First-principles data

[PBE+D3(BJ)] HfTe2 (hafnium ditelluride) (space group P-3m1), -1% biaxial strain in the (0001) plane: lowest optical phonon at the zone centre (negative if imaginary) = 103.6 cm⁻¹
[DFT-PBE] MnNb (space group Cmmm) (remark: without LO-TO splitting): top optical phonon = 258 cm⁻¹
[DFT-PBEsol] Mo2N (dimolybdenum nitride) (space group R-3m), -1.5% biaxial strain in the (0001) plane: calculated band gap = 0.00 eV [lab value: unstrained Mo2N (phase not stated): band gap = 0 eV (a metal, no gap)]
[PET-OMAD-S (machine-learned potential)] B3N8V3 (space group P-6): elastic constant C44 = 54.71 GPa, Poisson's ratio (Hill average) = 0.358, longitudinal speed of sound in a polycrystal = 9.002 km/s, transverse speed of sound in a polycrystal = 4.232 km/s, elastic Debye temperature = 668.9 K
[PET-OMat-S (machine-learned potential)] orthorhombic magnesium silicon nitride, +3% biaxial strain in the (010) plane, other dimensions held: energy relative to the unstrained cell = 22.24 meV/atom, mean in-plane stress, positive in tension = 10.39 GPa
[DFT-r2SCAN] PtPdNi2Si4 (space group Pm), +2.25% uniaxial strain along [010], other dimensions held: density of states within about 0.2 eV of the Fermi level = 0.224 states/eV per atom
[SevenNet-l3i5 (machine-learned potential)] AlN5Sc4 (space group I4/mmm) (remark: without LO-TO splitting): top optical phonon = 734 cm⁻¹
[PET-OMat-S (machine-learned potential)] LuGaPAs (space group Pmm2), -0.8% biaxial strain in the (010) plane (remark: without LO-TO splitting): top optical phonon = 301 cm⁻¹
[DFT-PBEsol] GeO3Zn2 (space group Cm): energy of formation = -1.29 eV per atom
[DFT-r2SCAN] LaRu3Si2 (space group P6/mmm): density of states within about 0.2 eV of the Fermi level = 0.750 states/eV per atom
[DFT-PBEsol] O6Si2Sn (space group C2), +1.2% biaxial strain in the (100) plane: mean electron mass = 0.57 electron masses
[DFT-PBE] C5Ta4Zr (space group C2/m), +2.4% biaxial strain in the (001) plane: density of states within about 0.2 eV of the Fermi level = 0.308 states/eV per atom, energy relative to the unstrained cell = 26.10 meV/atom, mean in-plane stress, positive in tension = 14.45 GPa
[DFT-HSE06] MoSi6W2 (space group C222), +1.5% uniaxial strain along [100]: calculated band gap = 0.35 eV
[DFT-r2SCAN] MoGeSi (space group I4mm), +1.5% uniaxial strain along [001]: calculated band gap = 0.00 eV
[DFT-PBEsol] B1 yttrium antimonide, on the lattice of YBi: Poisson's ratio (Hill average) = 0.233, longitudinal speed of sound in a polycrystal = 4.085 km/s, transverse speed of sound in a polycrystal = 2.411 km/s, elastic Debye temperature = 255.1 K
[PBE+D3(BJ)] GaInS2 (space group P-6m2): elastic constant C13 = 11.60 GPa, elastic constant C33 = 40.10 GPa, elastic constant C44 = 9.98 GPa, Poisson's ratio (Hill average) = 0.257
[DFT-PBE] AlAsGaSb (space group Pmm2): lowest optical phonon at the zone centre (negative if imaginary) = 66.42 cm⁻¹
[EAM (force field)] Co9MoTa2 (space group R3m): shear modulus (Hill average) = 55.52 GPa, Young's modulus (Hill average) = 152.1 GPa, elastic constant C11 = 277.7 GPa, elastic constant C12 = 191.3 GPa, elastic constant C13 = 125.5 GPa, elastic constant C33 = 316.3 GPa
[HSEsol] AgInOTe (space group P3m1): calculated band gap = 0.00 eV
[RPBE] BaSrTi2O6 (BST50) (space group P4/mmm), +2.4% uniaxial strain along [100], other dimensions held: mean electron mass = 0.62 electron masses
[MACE-MPA-0 (machine-learned potential)] RbSn2Sb3O12 (space group R-3) (remark: without LO-TO splitting): top optical phonon = 814 cm⁻¹
[GW (G0W0 from PBE)] Sc2InAlN4 (space group P2/m), -1.5% biaxial strain in the (001) plane, other dimensions held: calculated band gap = 2.48 eV
[DFT-PBEsol] Co3Fe2Ni3 (space group P4mm), +3% biaxial strain in the (110) plane: strain normal to the (110) plane = -1.769 %
[DFT-PBE] Co2Si2Y (space group I4/mmm) (remark: doubtful: it includes the strain energy of another functional's geometry): energy of formation = -0.82 eV per atom
[DFT-PBEsol] CsF6HfRb (space group P3m1): energy of formation = -3.48 eV per atom
[Stillinger-Weber (force field)] CdHgSSe (space group R3m), +2.4% uniaxial strain along [0001]: lowest optical phonon at the zone centre (negative if imaginary) = 64.28 cm⁻¹
[PET-OMat-S (machine-learned potential)] Ba2CeS6W (space group P4/mmm): lowest optical phonon at the zone centre (negative if imaginary) = -110.8 cm⁻¹
[HSE06@PBE] MgO3Zn2 (space group Cm), +2% uniaxial strain along [010], other dimensions held: calculated smallest direct gap = 3.074 eV [lab value: MgO3Zn2 (alloy, P63mc): band gap = 3.99 eV (film, optical transmission)]
[MACE-MPA-0 (machine-learned potential)] B4Ge (space group R-3m): bulk modulus = 166 GPa
[DFT-PBEsol] CaTiO3 (calcium titanium oxide) (space group P4mm): calculated band gap = 2.16 eV [lab value: CaTiO3 (Pnma): band gap = 3.5 eV (powder)]
[PET-MAD-S 1.6 (machine-learned potential)] HfO8TiZr2 (space group Pm), -0.5% uniaxial strain along [001]: volume = 19.9 Å³ per atom
[PET-MAD-S 1.6 (machine-learned potential)] Au3In3N2Bi2 (space group P4mm): volume = 21.4 Å³ per atom